{"compound": "ilmenite TiNiO3", "space_group": "R-3", "method": "WC", "remark": "not the ground state", "magnetic moment [μB per atom]": 0.40, "measured": "saturation moment per atom = 0.446 μB (in a saturating field, 1.5 K, pulsed-field magnetisation)"}
{"compound": "awaruite (Ni3Fe)", "method": "PBEsol+SOC", "magnetic moment [μB per atom]": 1.18, "measured": "saturation moment per atom = 1.22 μB (single crystal, 300 K, atomically ordered, volume magnetization)"}
{"compound": "TaMnRu2", "space_group": "P4/mmm", "method": "optB88-vdW+SOC", "magnetic moment [μB per atom]": 0.96}
{"compound": "NiPtF6", "space_group": "R-3", "system": "-0.75% biaxial strain in the (10-10) plane", "method": "r²SCAN+rVV10", "magnetic moment [μB per atom]": 0.25, "measured": "unstrained NiPtF6 (LiSbF6 type, R-3): saturation moment per atom = 0.136 μB (4.2 K, magnetization vs 1/H)"}
{"compound": "OsHBr6", "space_group": "C2/m", "system": "at 4 GPa", "method": "r²SCAN+SOC", "magnetic moment [μB per atom]": 0.00}
{"compound": "CoNi2", "space_group": "I4/mmm", "system": "+1% biaxial strain in the (001) plane", "method": "optB88-vdW", "magnetic moment [μB per atom]": 0.97}
{"compound": "BaCoSiO6", "space_group": "P312", "method": "DFT (PBEsol)", "remark": "not the ground state", "magnetic moment [μB per atom]": 0.32}
{"compound": "Na3TiCo2O6", "space_group": "C2/m", "method": "r2SCAN meta-GGA", "magnetic moment [μB per atom]": 0.58}
{"compound": "AgNi7", "space_group": "P4/mmm", "system": "on the lattice of AgCu7", "method": "rVV10+SOC", "magnetic moment [μB per atom]": 0.51}
{"compound": "MnPt3", "space_group": "Pm-3m", "system": "on the lattice of MnFe3", "method": "r²SCAN+rVV10", "magnetic moment [μB per atom]": 1.09, "measured": "unstrained MnPt3 (Cu3Au type, Pm-3m): saturation moment per atom = 1.01 μB (0 K, ordered state)"}
{"compound": "Ba2ErPO6", "space_group": "Fm-3m", "system": "+1.6% uniaxial strain along [110]", "method": "DFT (PBEsol)", "magnetic moment [μB per atom]": 0.30}
{"compound": "Ni2PtCo", "space_group": "P4/mmm", "method": "r2SCAN meta-GGA", "magnetic moment [μB per atom]": 1.02}
{"compound": "ScTiMn4", "space_group": "F-43m", "method": "optB88-vdW", "magnetic moment [μB per atom]": 0.28}
{"compound": "ScCo2Ag", "space_group": "P4/mmm", "method": "WC", "magnetic moment [μB per atom]": 0.43}
{"compound": "CoAu5", "space_group": "Cmmm", "method": "DFT-LDA", "remark": "not the ground state", "magnetic moment [μB per atom]": 0.28}
{"compound": "BaCu3O4", "space_group": "Cmmm", "method": "N12", "magnetic moment [μB per atom]": 0.07}